PBEsol predicts that SrP6 (Fddd) (at 4 GPa) has a mean atomic volume of 18 Å^3/atom.
PBEsol gives Co3AgAl4 (P4/mmm) (under an applied pressure of 1.5 GPa) a mean atomic volume of 12 Å^3/atom.
PBEsol predicts that CoIn3Sb3 (Fmm2) has a mean atomic volume of 23 Å^3/atom.
r²SCAN+D3(BJ) gives TaWMo2S8 (Cm) (biaxial ε∥ = -2.4%, (100) plane) a mean atomic volume of 17 Å^3/atom.
SevenNet-0 (machine-learned potential) gives PtRuGeSi (Pm) (remark: doubtful: it relaxed to a cell whose proportions differ from the given one's by over 8%) a mean atomic volume of 15 Å^3/atom.
r2SCAN predicts that Nb2CrFe3 (P6_3/mmc) (+2.4% uniaxial strain parallel to [0001]) (remark: doubtful) has a mean atomic volume of 14 Å^3/atom.
SevenNet-0+D3(BJ) (machine-learned potential) predicts that C18H12ClN3O3 (P-1) has a mean atomic volume of 10 Å^3/atom. Experimentally, C18H12ClN3O3 (P-1) has a volume of 10.51 Å³/atom (293 K, diffraction).
GAM predicts that TaWO5 (C2/c) (remark: doubtful: it relaxed to a cell whose proportions differ from the given one's by over 8%) has a mean atomic volume of 13 Å^3/atom.
vdW-DF3-opt1 predicts that Sc2Pd3ZnSi4 (P-4m2) has a mean atomic volume of 16 Å^3/atom.
rVV10 predicts that CdSnSSe (Pmm2) has a mean atomic volume of 25 Å^3/atom.
PBEsol predicts that Nb3Cr (Immm) has a mean atomic volume of 16 Å^3/atom.
HSE06 gives YRu2Cd3 (P6/mmm) (under an applied pressure of 15 GPa) a mean atomic volume of 18 Å^3/atom.
TPSS predicts that AuGaTeSe (P4mm) has a mean atomic volume of 23 Å^3/atom.
rev-vdW-DF2 gives Hf2STe3 (C2/m) a mean atomic volume of 29 Å^3/atom.
HSE06+D3(BJ) gives C10H6As4Te4 (Fmmm) a mean atomic volume of 18 Å^3/atom.
MACE-MPA-0 (machine-learned potential) gives OsInO4 (P21/c) a mean atomic volume of 12 Å^3/atom.
r2SCAN predicts that In5AsSb4 (R-3m) has a mean atomic volume of 27 Å^3/atom.
r2SCAN predicts that V2Rh3Pt (Cmmm) has a mean atomic volume of 14 Å^3/atom.
HSE12 gives Ti3NbW2Ag2 (Pmm2) (at 3 GPa) a mean atomic volume of 16 Å^3/atom.
r2SCAN gives T′-type La3Ni2O6 a mean atomic volume of 14 Å^3/atom. As measured, La3Ni2O6 (I4/mmm) has a volume of 13.83 Å³/atom (298 K, diffraction).
r²SCAN+D3(BJ) predicts that C2F6Se (P2_1/m) (under an applied pressure of 3 GPa) (remark: doubtful: two programs disagree under rev-vdW-DF2) has a mean atomic volume of 12 Å^3/atom.
HSE06 predicts that CsCl-type RuAl (biaxial ε∥ = +1.6%, (110) plane) has a mean atomic volume of 13 Å^3/atom. When unstrained RuAl (Pm-3m) is measured, the volume is 13.39 Å³/atom (diffraction).
PET-OMAD-S (machine-learned potential) gives Hf2WPt (P4/mmm) a mean atomic volume of 18 Å^3/atom.
HSE06 predicts that Fe2Sb3 (R-3c) (-1.5% biaxial strain in the (0001) plane) (remark: doubtful) has a mean atomic volume of 22 Å^3/atom.
r2SCAN predicts that YPtAlGe (Cmcm) has a mean atomic volume of 19 Å^3/atom.
HSE06 predicts that Li2CdSiS2Te2 (C2) has a mean atomic volume of 25 Å^3/atom.
PBEsol gives Pt2AgCu3 (P4/mmm) a mean atomic volume of 13 Å^3/atom.
MACE-MPA-0 (machine-learned potential) predicts that LiGaPb2O6 (P-31m) has a mean atomic volume of 12 Å^3/atom.
PBEsol predicts that InGaCdO4 (R3m) has a mean atomic volume of 13 Å^3/atom.
r²SCAN+rVV10+SOC predicts that NbS (P-6m2) has a mean atomic volume of 16 Å^3/atom. When it is measured, the volume is 15.55 Å³/atom (diffraction).
HSE06 gives CsBiSSe (R3m) a mean atomic volume of 32 Å^3/atom.
PBEsol predicts that Cu2ZnSnS2Se2 (P1) (P1 ordered phase, 50% dissimilar pairs) has a mean atomic volume of 21 Å^3/atom.